Calculated properties

AlAsSiS in P3m1, No. 156 (+1% biaxial strain in the (0001) plane) was studied in rev-vdW-DF2, where its volume per atom equals 22.9 Å³ per atom.
C2CuN2Se2 in C2/m, No. 12 (at 2 GPa) was studied in DFT (LDA), where its volume per atom equals 15.5 Å³ per atom.
BaBi2HfO6 in R3, No. 146 was studied in DFT (PBEsol), where its volume per atom equals 16.0 Å³ per atom.
SrIn2CdCl6 in R3 was studied in hybrid DFT (HSE06), where its volume per atom equals 31.4 Å³ per atom.
Within DFT (PBEsol), Y3As2Bi in P-3m1, No. 164 (P3m1 order with 17% unlike pairs) is found to have a volume per atom of 25.8 Å³ per atom.
Within PET-OMat-S (machine-learned potential), ordered Cd0.5Zn0.5Te in Pna2_1, No. 33 is found to have a volume per atom of 32.8 Å³ per atom.
Within DFT (r2SCAN), Mn4CuTe8 in F-43m, No. 216 is found to have a volume per atom of 26.7 Å³ per atom.
Y2BiSe in Fd-3m, No. 227 was studied in DFT (PBEsol), where its volume per atom equals 26.5 Å³ per atom.
Within DFT (PBEsol), GeTe2 in Pa-3, No. 205 is found to have a volume per atom of 29.4 Å³ per atom.
Within DFT (r2SCAN), CePt4In in F-43m (+1% biaxial strain in the (001) plane) is found to have a volume per atom of 18.6 Å³ per atom.
In3AlAs4 in Cm (P1 order with 46% unlike pairs) was studied in DFT (LDA), where its volume per atom equals 26.4 Å³ per atom.
Within DFT (LDA), SbO2 in I41/amd is found to have a volume per atom of 15.1 Å³ per atom. In experiments on SbO2 (Pna21), the volume is 12.90 Å³/atom (diffraction).
Sc5PAs4 in Immm was studied in DFT (PBEsol), where its volume per atom equals 19.5 Å³ per atom.
Within DFT (r2SCAN), Ir2NbGe2 in I4/mmm is found to have a volume per atom of 16.1 Å³ per atom.
PbSiC2 in Pmm2, No. 25 (at 0.5 GPa) was studied in r2SCAN+rVV10, where its volume per atom equals 15.5 Å³ per atom.
Within BEEF-vdW, Ni2B in I4/mcm is found to have a volume per atom of 8.9 Å³ per atom. Experiment gives it a volume of 8.82 Å³/atom (diffraction).